Computed values

Task: estimate the rev-vdW-DF2 result for TaNbCo3Cu (R3m, #160).
Answer: cell volume per atom 12.7 Å³/atom

Q: What does GAM give for cubic Sr2Si (-0.8% biaxial strain in the (001) plane)?
A: The cell volume per atom is 35.7 Å³/atom.
In experiments on unstrained Sr2Si (Pnma), the volume is 33.35 Å³/atom (diffraction).